| Formula | Symmetry | Case | Method | Remark | Volume [Å3/atom] | experimental value |
|---|---|---|---|---|---|---|
| MgAgAlSe3 | Cm, no. 8 | - | PET-OMat-S+D3(BJ) (machine-learned potential) | - | 24.8 | - |
| Co2Pd2Cu3 | Imm2, no. 44 | uniaxial strain ∥ [100]: -1% | MACE-MPA-0 (machine-learned potential) | - | 12.8 | - |
| LaPdGaSi | Cmcm, no. 63 | - | r2SCAN | - | 20.6 | - |
| YInHf2O7 | Imma, no. 74 | - | PBEsol | - | 12.7 | - |
| Ta2MnPd9 | I4/mmm | -1.2% uniaxial strain along [100] | HSE06 | not the ground state | 15.0 | - |
| InAlPAs | Pmm2, no. 25 | at 6 GPa | PBEsol | - | 22.3 | - |
| Sc5Co4Ga | P4/mmm, no. 123 | - | PBEsol | - | 15.3 | - |
| SrCaF4 | Cmcm, no. 63 | - | PBEsol | - | 17.5 | - |
| TaNb2Mo8 | C2/m, no. 12 | -1% isotropic strain within the (001) plane | HSE06 | - | 15.9 | - |
| Hg5S3Se2 | Cm, no. 8 | uniaxial strain ∥ [010]: +1.6% | vdW-DF-C09 | - | 27.6 | - |
| In3Al2As2Sb3 | R3m, no. 160 | -1% isotropic strain within the (0001) plane | PET-OMAD-S (machine-learned potential) | - | 29.2 | - |
| Cd4HgSe2Te3 | R3m | +1.2% uniaxial strain along [11-20] | Stillinger-Weber (force field) | - | 31.5 | - |
| Mn3Ni5 | Cmmm | +1% uniaxial strain along [010] | PET-OMat-S (machine-learned potential) | - | 11.8 | - |
| HfRu4Zn2Ge | P4/mmm, no. 123 | - | HSE06 | - | 14.2 | - |
| Cm3CdO4 | R-3m, no. 166 | - | r2SCAN | - | 15.3 | - |
| Co2Pt3Ni2 | I4mm, no. 107 | uniaxial strain ∥ [110]: +2.4% | SevenNet-0 (machine-learned potential) | - | 13.1 | - |
| TiAu2 | I4/mmm, no. 139 | -1.5% isotropic strain within the (110) plane | PBEsol | - | 16.2 | unstrained TiAu2 (I4/mmm): volume 16.74 Å³/atom (diffraction) |
| SnGeSe2 | P4/mmm | - | OFR2 | - | 24.1 | - |
| Ag4Ru5 | I4/mmm | - | PBEsol | - | 14.7 | - |
| Ba3Zn2Sn4 | C2/m, no. 12 | +2% isotropic strain within the (001) plane | PBEsol | - | 32.5 | - |
| CdSbI | P21/m, no. 11 | - | LDA | - | 36.6 | - |
| C12H16CdN2S8 | C2/m, no. 12 | +0.8% isotropic strain within the (010) plane | rVV10 | - | 13.7 | - |
| Mg4Ge3Se5Te2 | R3m | - | HSE06 | - | 22.7 | - |
| ScCuZnAl | F-43m | - | HSE06 | - | 15.6 | - |
| ScZr2Au3Al3 | Amm2, no. 38 | -1% isotropic strain within the (001) plane | PBEsol | - | 18.0 | - |
| C12H16Cl4N2O6Pt | P-1, no. 2 | at 2 GPa | LDA | - | 9.0 | C12H16Cl4N2O6Pt (P-1) at ambient pressure: volume 11.36 Å³/atom (173 K, diffraction) |
| ScTiMn4 | F-43m, no. 216 | up-up-down-down antiferromagnetic order | BLYP | doubtful: the cell isn't fully relaxed | 13.6 | - |
| WTiSSe2Te | P3m1 | - | rev-vdW-DF2 | - | 21.6 | - |
| AgCuO2 | P21/c, no. 14 | - | vdW-DF3-opt1 | - | 11.5 | volume 11.88 Å³/atom (diffraction) |
| Ru2NiAl | Fm-3m, no. 225 | -0.5% isotropic strain within the (001) plane | PET-OMat-S (machine-learned potential) | - | 13.0 | - |
| Ta3Rh | Cmcm, no. 63 | - | r2SCAN+SOC | - | 16.7 | - |
| Ta3Hf4 | I4/mmm, no. 139 | - | MACE-MPA-0 (machine-learned potential) | - | 20.5 | - |